Simulation summary

At the DFT-r2SCAN level, PdPt2Sb2 in R-3m (-1% uniaxial strain along [11-20]) shows a c of 21.33 Å, a ρ of 12.35 g/cc, a mean nearest-neighbour distance of 2.652 Å, a shortest center-to-vertex distance in the Sb coordination polyhedron of 2.618 Å, a longest Sb bond length in the first coordination shell of 2.816 Å and an avg. transverse strain εT of 0.423 %.

At the DFT-r2SCAN level, RuIr8 in I4/mmm (+3% uniaxial strain along [100]) shows a c of 3.804 Å, a ρ of 20.95 g/cc, a mean nearest-neighbour distance of 2.699 Å, a shortest center-to-vertex distance in the Ru coordination polyhedron of 2.704 Å, a longest Ru bond length in the first coordination shell of 2.781 Å and an avg. transverse strain εT of -0.678 %.

According to DFT-r2SCAN, bismuth oxytelluride (Bi2O2Te) in I4/mmm (+1.6% biaxial strain in the (100) plane) has a c of 12.99 Å, a ρ of 9.223 g/cc, a mean nearest-neighbour distance of 2.565 Å, a shortest center-to-vertex distance in the O coordination polyhedron of 2.338 Å, a longest O bond length in the first coordination shell of 2.366 Å and a strain along the (100) plane normal of -1.184 %. When unstrained Bi2O2Te (tetragonal layered, I4/mmm) is measured, a = 3.98, c = 12.7 Å.

At the DFT-r2SCAN level, Mn5Fe in Cmmm shows a c of 3.910 Å and a mean nearest-neighbour distance of 2.709 Å.

According to DFT-r2SCAN, YRu3Si2 in P6/mmm (+1% biaxial strain in the (10-10) plane) has a c of 3.634 Å, a ρ of 7.690 g/cc, a mean nearest-neighbour distance of 2.543 Å, a shortest center-to-vertex distance in the Si coordination polyhedron of 2.415 Å, a longest Si bond length in the first coordination shell of 2.425 Å and a strain along the (10-10) plane normal of -0.944 %.

At the DFT-HSE06 level, MgHg2Zn3Te6 in P3m1 (-3.6% biaxial strain in the (10-10) plane) shows a c of 21.29 Å, a ρ of 6.271 g/cc, a mean nearest-neighbour distance of 2.672 Å, a shortest center-to-vertex distance in the Hg coordination polyhedron of 2.769 Å, a longest Hg bond length in the first coordination shell of 2.777 Å and a strain along the (10-10) plane normal of 3.352 %.

At the DFT-r2SCAN level, Ti4VIn3 in I4/mmm (+2% uniaxial strain along [100]) shows a c of 13.32 Å, a ρ of 6.775 g/cc, a mean nearest-neighbour distance of 2.804 Å, a shortest center-to-vertex distance in the Ti coordination polyhedron of 2.784 Å, a longest Ti bond length in the first coordination shell of 3.286 Å and an avg. transverse strain εT of -0.699 %.

At the HSE06+D3 level, SeO2 in Pmc21 (-1% biaxial strain in the (010) plane) (remark: doubtful: two programs disagree under rev-vdW-DF2) shows a c of 7.725 Å.